First-principles data

crystal; symmetry; case; measured; method; remark; result
CuHS; Aem2; -; -; rev-vdW-DF2; -; incompressibility 18 GPa
Mn2Co3Zn; P-3m1; -; -; SOGGA; -; magnetic moment 1.19 μ_B/atom
barium metaniobate; Pmma; +2.4% biaxial strain in the (001) plane, other dimensions held; unstrained BaNb2O6 (C2221): band gap 3.77 eV (powder, diffuse reflectance); B3LYP; -; calculated min. direct gap 4.019 eV
potassium oxopentachloromolybdate(V); I4mm; -3% uniaxial strain along [100]; unstrained K2MoOCl5 (Pnma): volume 25.21 Å³/atom (diffraction); SevenNet-l3i5+D3(BJ) (machine-learned potential); -; cell volume per atom 25.5 Å³ per atom
PbSrInSbO6; F-43m; -; -; r²SCAN; doubtful; hole effective mass (harmonic mean over directions) 1.263 m₀
C8H6N2O2Se4; P-1; +1.6% biaxial strain in the (100) plane; -; r2SCAN+D3(BJ); doubtful; effective mass of electrons 0.86 m₀
AgCdF3; Pm-3m; -; -; LDA; -; ΔE_f -1.70 eV atom⁻¹
TaSn; P6_3/mmc; -; -; rSCAN; -; cell volume per atom 27.3 Å³ per atom
Ti3NP; I4/mcm; -; -; GGA-PBEsol; without LO-TO splitting; maximum zone-center phonon frequency (no LO-TO splitting) 681 1/cm
rubidium tetrachloroaurate; P2_1/c; -; -; LDA; doubtful; hole effective mass (harmonic mean over directions) 2.174 m₀
CdHg2ZnTe4; I-4; -; -; HSE; -; "length of lattice vector a 6.453 Å; c-axis length 12.92 Å; ρ_calc 6.724 g/cm³; ⟨d_NN⟩ 2.735 Å; smallest first-neighbour distance of cadmium 2.834 Å; maximum distance from Cd to its first-shell neighbors 2.834 Å"
WRu4; I4/m; -; -; HSE12s; -; cell volume per atom 13.7 Å³ per atom
ordered Zr0.5Ti0.5Co; Fm-3m; -; -; BEEF-vdW; -; "density of electronic states g(E) within roughly 0.4 eV on either side of the Fermi level 1.058 states/eV per atom; spin polarisation in the vicinity of the Fermi level 24.06 %; max. atomic spin moment m_s 1.056 Bohr magnetons"
TaMo4; C2/m; -; -; MACE-MPA-0 (machine-learned potential); -; ΔE_f -0.08 eV atom⁻¹
BaSeBr; Immm; -; -; PET-OMAD-S (machine-learned potential); -; "G_Hill 8.02 GPa; Young's modulus (Voigt–Reuss–Hill average) 21.58 GPa; Voigt-Reuss-Hill Poisson ratio ν_VRH 0.346; polycrystalline longitudinal sound velocity 2.707 km/s; S-wave velocity of the polycrystalline material 1.314 km/s; θ_D from the mean sound velocity 134.0 K"
Co2Al2Si; P-3m1; -; -; HSE; -; cell volume per atom 12.5 Å³ per atom
2H-cuprous chromite; -; spins up-up-down-down; -; HSE; -; magnetic moment 0.00 μ_B/atom
C28H18N2O2; P2_1/c; at 1.5 GPa; C28H18N2O2 (P21/c) at ambient pressure: highest zone-centre phonon 3376 cm⁻¹ (powder, infrared absorption in KBr); r2SCAN+D3(BJ); without LO-TO splitting; maximum zone-center phonon frequency (no LO-TO splitting) 3536 1/cm
CsRb2TcO4; I-42m; -; -; GGA-PBEsol; -; incompressibility 30 GPa
alpha-magnesium sesquicarbide; -; -1% biaxial strain in the (001) plane; -; r2SCANh; -; calculated min. direct gap 3.733 eV
Nb3PtS8; P-3m1; -; -; HSE06+D3(BJ); doubtful: it includes the strain energy of another functional's geometry; ΔE_f -1.00 eV atom⁻¹
Li2N2C2SO; Pm; -; -; rev-vdW-DF2; -; incompressibility 22 GPa
ordered CdSe0.75Te0.25; -; isolated sheet; -; HSE; -; calculated min. direct gap 0.514 eV
Ru6CoAu; Pm-3; on the lattice of Ru6CoCu; -; GGA-PBEsol; -; "reflectance at 589 nm 74.12 %; refractive index at 589 nm 2.458; imaginary part of the refractive index at 589 nm 5.103; refractive index at 193 nm 0.833; imaginary part of the refractive index at 193 nm 2.238"
P4Se2S3; C2/c; on the lattice of As4Se2S3; -; r2SCAN+rVV10; doubtful; imaginary part of the refractive index at 589 nm 0.695
La4NbAs2Te; P2/m; -; -; HSE; doubtful: the run may have ended in a false, metastable or unconverged electronic or spin state; incompressibility 57 GPa
Ti4PtS10; C2/m; -; -; rev-vdW-DF2; -; cell volume per atom 18.8 Å³ per atom
bismuth antimonate; Cmmm; -; -; GGA-PBEsol; -; θ_D from the mean sound velocity 385.1 K
Re4Fe2PtCo3; P4mm; -; -; r2SCAN-L; -; "density of electronic states g(E) within roughly 0.2 eV on either side of the Fermi level 0.907 states/eV per atom; spin polarisation in the vicinity of the Fermi level -11.16 %; max. atomic spin moment m_s 2.135 Bohr magnetons"
ordered Ga0.25Al0.75N; Imm2; -; Ga0.25Al0.75N (alloy, P63mc): band gap 5.2 eV (film, doped, 295 K, photoluminescence); HSE; -; calculated min. direct gap 4.005 eV
NiAuAg3In; P-6m2; on the lattice of NiAuCu3In; -; PBEsol+SOC; -; density of electronic states g(E) within roughly 0.2 eV on either side of the Fermi level 0.334 states/eV per atom
Cs3PSeS2; Cc; -; -; LDA; -; effective mass of electrons 0.67 m₀